Ni3Rh2 (Immm), -1.5% biaxial strain in the (100) plane, other dimensions held; HSE06 hybrid DFT; magnetic moment 1.01 μB/atom
ZnMgTi2Sc4N2 (I4/mmm); TM; theoretical VBM–CBM gap 0.00 eV
CuGdOSe (P4/nmm), +0.75% uniaxial strain along [100]; MACE-MPA-0 (machine-learned potential); lowest zone-center optical phonon frequency (negative if imaginary) 41.04 cm⁻¹
NbSnAsO6 (P312); HISS; lowest zone-center optical phonon frequency (negative if imaginary) -242.4 cm⁻¹
rocksalt InP, -2.25% uniaxial strain along [111]; DFT (PBEsol) (remark: without LO-TO splitting); highest optical phonon frequency at Γ 179 cm⁻¹ [expt.: unstrained InP (zincblende, F-43m): highest zone-centre phonon 308.2 cm⁻¹ (4.2 K, quoted from earlier work)]
Pt2Nb (Fd-3m), on the lattice of NbCo2; MACE-MPA-0 (machine-learned potential) (remark: without LO-TO splitting); highest optical phonon frequency at Γ 480 cm⁻¹
Ba6Se3TeS2 (C2/m), -3% biaxial strain in the (001) plane, other dimensions held; PBEsol+D3(BJ); theoretical VBM–CBM gap 1.53 eV
Pt3Au (Pmmm); PET-MAD-S 1.6 (machine-learned potential); enthalpy of formation 0.04 eV/atom